Q: What does PBE0 give for Tl4Nb2S11 in P-1?
A: The computed E_g is 2.77 eV.

Q: What does B3LYP give for Ru2VGe in Fm-3m?
A: The computed E_g is 0.33 eV.

Task: estimate the HSE06+D3 result for NaV2O5 in Pmmn.
Answer: computed E_g 1.61 eV
Experiment gives it an optical gap of 0.9 eV (single crystal, 300 K, ellipsometry).

Task: estimate the HSE06, corrected for spin-orbit coupling result for famatinite-type Cu₃SbSe₄.
Answer: computed E_g 0.20 eV
When it is measured, the band gap is 0.31 eV.

Task: estimate the evGW0 result for vacancy-ordered double perovskite cesium tellurium iodide (structure relaxed with r2SCAN+rVV10).
Answer: computed E_g 2.38 eV
When it is measured, the optical gap is 1.59 eV (approximate, UV-visible diffuse reflectance).

Task: estimate the DFT-HSE06 result for fluorite cadmium fluoride in #225.
Answer: computed E_g 5.14 eV
In the lab, it shows a band gap of 8.0 eV (approximate value).

Task: estimate the QSGW result for B₃Cd₄O₁₀Y in #8 (at the r2SCAN geometry).
Answer: computed E_g 5.80 eV

Task: estimate the HSE06+D3 result for MoBr3 in Pmmn.
Answer: computed E_g 2.70 eV

Q: What does SCAN give for thallium selenate in #62?
A: The computed E_g is 3.73 eV.

Task: estimate the DFT-HSE06 result for orthorhombic strontium zirconate in #62.
Answer: computed E_g 5.32 eV

Q: What does LC-ωPBE give for molybdite (molybdenum trioxide) (structure relaxed with r2SCAN+rVV10)?
A: The computed E_g is 8.63 eV.
Measurements on MoO3 (Pnma) find a band gap of 2.8 eV (powder, diffuse reflectance).

Task: estimate the PBE+D3 result for barium titanium germanate in #35.
Answer: computed E_g 3.82 eV

Task: estimate the PBE0 result for barium holmium zinc oxide (BaHo₂ZnO₅) in #62 (remark: 4f levels left out).
Answer: computed E_g 5.44 eV

Q: What does rVV10 give for Ba₃Cs₂O₁₄P₄ in #19?
A: The computed E_g is 4.56 eV.

Q: What does B3LYP give for delta-CsPbI3 in Pnma?
A: The computed E_g is 3.66 eV.

Task: estimate the DD-RSH-CAM with spin-orbit coupling result for mercury indium sulfide in #227 (at the r2SCAN geometry).
Answer: computed E_g 1.67 eV
As measured, it has a band gap of 1.64 eV (300 K, optical transmission).

Q: What does HSEsol give for strontium tin selenide (SrSn₂Se₄) in #43 (remark: it relaxed far from the starting structure)?
A: The computed E_g is 1.87 eV.

Task: estimate the QSGW with the vertex result for BSb in F-43m (on the r2SCAN structure).
Answer: computed E_g 1.38 eV

Task: estimate the CAM-B3LYP result for vacancy-ordered double perovskite Cs2SnBr6 in Fm-3m (on the r2SCAN+rVV10 structure).
Answer: computed E_g 5.03 eV

Task: estimate the DFT-HSE06 result for Ca10Ge16B6O51 in Pba2 (on the r2SCAN structure).
Answer: computed E_g 4.97 eV

Task: estimate the DFT-HSE06 result for trippkeite copper(II) metaarsenite.
Answer: computed E_g 3.42 eV

Q: What does DFT-HSE06 give for FeLa₄S₁₀Sb₂ in #57 (at the r2SCAN geometry)?
A: The computed E_g is 2.02 eV.
In the lab, FeLa4S10Sb2 (phase not stated) shows an optical gap of 1.0 eV.

Task: estimate the PBE0 result for alpha-magnesium hydride in #136.
Answer: computed E_g 5.57 eV

Q: What does CAM-B3LYP give for olivine-type Cd2GeO4 in Pnma (on the r2SCAN structure)?
A: The computed E_g is 5.84 eV.
As measured, Cd2GeO4 (Pnma) has a band gap of 3.15 eV (indirect).

Task: estimate the HSE06+D3 result for cubic RbBH4 in F-43m.
Answer: computed E_g 7.29 eV

Task: estimate the r2SCANh result for WTe2 in Pmn21.
Answer: computed E_g 0.00 eV
Experimentally, WTe2 (1T' monolayer, Pmn21) has a band gap of 0.06 eV (monolayer, film, doped, ARPES).

Q: What does G₀W₀@r2SCAN give for AsNaS₂ in #14 (at the r2SCAN geometry)?
A: The computed E_g is 2.52 eV.
Measurements on it find a band gap of 2.23 eV.

Q: What does r2SCAN with spin-orbit coupling give for Li₂MoO₆Te in #14 (at the r2SCAN geometry)?
A: The computed E_g is 3.34 eV.

Q: What does RPBE give for AgTaO3 in R3c?
A: The computed E_g is 2.24 eV.

Task: estimate the DFT-PBEsol result for delafossite copper gallium oxide in #166.
Answer: computed E_g 0.93 eV
Measurements on CuGaO2 (R-3m) find a band gap of 2.55 eV (powder, optical absorption).

Task: estimate the r2SCAN0 result for cesium terbium cadmium selenide (CsTbCdSe₃) in #63 (remark: 4f levels left out).
Answer: computed E_g 4.07 eV
When it is measured, the band gap is 2.67 eV (single crystal, (010) face).

Q: What does HSE06+D3 give for orthoferrite SmFeO₃ (remark: 4f levels left out)?
A: The computed E_g is 3.61 eV.
When SmFeO3 (Pnma) is measured, the optical gap is 2.06 eV.